Simulation summary

moissanite-6H (SiC), relaxed from P63mc polymorph 2 by DFT-PBEsol -> average volume per atom 10 Å^3/atom; vs experiment: volume 10.36 Å³/atom (6-layer polytype, diffraction)
ordered In0.25Ga0.75Se0.75S0.25 (space group P3m1), under biaxial strain of -1.2% in the (0001) plane by PBE+D3(BJ) -> cell length a 3.748 Å, unit-cell parameter c 16.14 Å, mass per unit volume 5.014 g/cm3, ⟨dNN⟩ 2.472 Å, shortest Ga nearest-neighbour distance 2.442 Å, longest Ga–X distance (X = first-shell neighbor) 2.621 Å
NbMoS3Se (space group P3m1), under biaxial strain of -1.2% in the (10-10) plane by GFN1-xTB (tight binding) -> average volume per atom 17 Å^3/atom
ordered Si0.5Ge2.5N4 (space group Cc), under biaxial strain of -0.8% in the (001) plane by DFT-PBEsol -> electron effective mass 0.30 m_0
ordered SnTe0.5Se0.5 (space group Pmc21), lattice parameters set to Ge2TeSe values by DFT-PBE -> calculated E_gap 0.0 eV
ordered ZnS0.5Se0.5 (space group P3m1), under biaxial strain of -0.5% in the (0001) plane by PBE+U -> average volume per atom 21 Å^3/atom
Sn3PbS2Se2, 2D sheet, biaxially strained in plane by +1.5% by DFT-PBE -> calculated Eg^dir 1.372 eV
SnS2 (space group I-42d) by PET-OMAD-S+D3(BJ) (machine-learned potential) -> E − E(P63mc) 159.8 meV per atom
Ge2ZrTiO6 (space group I4mm) by DFT-HSE06 -> calculated Eg^dir 4.221 eV
cubic SrTiO3 (space group Pm-3m), -2% uniaxial strain along [110] by DFT-PBE -> calculated Eg^dir 2.093 eV; vs experiment: unstrained SrTiO3 (cubic perovskite, Pm-3m): smallest direct gap 3.77 eV (single crystal, 300 K, spectroscopic ellipsometry)
Mo8N5 (space group P-4m2) by DFT (LDA) -> electronic density of states near the Fermi level (within about 0.4 eV) 0.611 states/eV per atom
ordered In0.6Al0.4P0.6As0.4 (space group Cm), under biaxial strain of +1.5% in the (001) plane by DFT-PBE -> direction-averaged hole mass mh (harmonic mean) 0.180 m_0
LaFeTi2O6 (space group I-42m), lattice parameters set to LaFeSc2O6 values by DFT-PBEsol (remark: doubtful) -> calculated E_gap 0.0 eV
ordered Al0.25Ga0.75Sb (space group P3m1), at 6 GPa by DFT-PBE -> calculated E_gap 0.3 eV
ordered Zr0.5Ti0.5GeSi (space group C2), biaxially strained by +3% in the (001) plane, cell otherwise fixed by PET-OMat-S (machine-learned potential) -> energy relative to the unstrained structure 21.81 meV per atom, average in-plane stress (tensile positive) 6.599 GPa
NiCl2 (space group C2/m) by rSCAN (remark: not the ground state) -> calculated E_gap 2.0 eV; vs experiment: NiCl2 (R-3m): band gap 4.7 eV
Ca6GaN5 (space group P63/mcm) by DFT-PBE -> shear modulus (VRH average) 28.30 GPa, polycrystalline Young's modulus (Hill) 74.94 GPa, elastic constant C11 140.4 GPa, elastic constant C12 52.37 GPa, elastic constant C13 24.63 GPa
ordered In0.5Al0.5SnO3 (space group R3), under biaxial strain of -0.5% in the (0001) plane by DFT-PBEsol -> calculated Eg^dir 1.602 eV
SnO, 2D sheet by DFT-PBEsol -> cell length a 3.329 Å, unit-cell edge length b 3.848 Å, ⟨dNN⟩ 2.122 Å, thickness t measured between outermost atomic centres 2.656 Å
CuZr (space group Cm), under biaxial strain of -0.5% in the (001) plane by DFT-r2SCAN -> electronic density of states near the Fermi level (within about 0.2 eV) 0.885 states/eV per atom, energy relative to the unstrained structure 0.475 meV per atom, average in-plane stress (tensile positive) -0.771 GPa
HfZrSe2Te2 (space group P2/m), +2.4% uniaxial strain along [001] by r2SCAN+D3(BJ) -> longest Te–X distance (X = first-shell neighbor) 2.918 Å, mean ε_trans -0.419 %
YSc2Ga2N5 (space group Imm2), +1.6% uniaxial strain along [001] by PW91 -> direction-averaged hole mass mh (harmonic mean) 0.446 m_0
AuAg2Sn3 (space group Fmm2), -3% uniaxial strain along [100], other dimensions held by DFT-PBEsol -> calculated E_gap 0.0 eV
Fe4VC2Si (space group I4/mcm) by DFT-PBE -> ΔHf 0.0 eV per atom
Y3TiO6 (space group P-62m), under biaxial strain of +1% in the (0001) plane by DFT-r2SCAN -> net magnetization 0.1 μ_B/atom
NbN (space group P63mc) by AM05 -> electronic density of states near the Fermi level (within about 0.2 eV) 0.290 states/eV per atom, avg. Fermi velocity vF 3.264 10⁵ m/s, energy difference ΔE vs. the rock salt (B1) structure 296.9 meV per atom
Ruddlesden-Popper Sr2SnO4 (space group I4/mmm), +1.5% biaxial strain in the (001) plane, other dimensions held by LAK -> calculated Eg^dir 3.575 eV; vs experiment: unstrained Sr2SnO4 (Cmce): optical gap 4.6 eV (roughly, at an unstated temperature, by optical absorption)
ordered Si0.5Sn0.5 (space group R3m) by LDA+SOC -> calculated E_gap 0.0 eV
HfSSe (space group P2/m), +1% uniaxial deformation along [001], cell otherwise fixed by rev-vdW-DF2 -> energy relative to the unstrained structure 0.982 meV per atom, uniaxial normal stress (compression negative) 1.313 GPa
Na4AuTl3 (space group P-4m2) by PET-OMAD-S (machine-learned potential) -> average volume per atom 24 Å^3/atom
LuInGa2O6 (space group P-3m1) by r2SCAN+rVV10 -> electron effective mass 0.30 m_0
YNbO4 (space group P-4m2) by DFT-r2SCAN -> cell length a 3.571 Å, unit-cell parameter c 5.395 Å, mass per unit volume 5.935 g/cm3, ⟨dNN⟩ 2.093 Å; vs experiment: YNbO4 (C2/c): density 5.52 g/cm³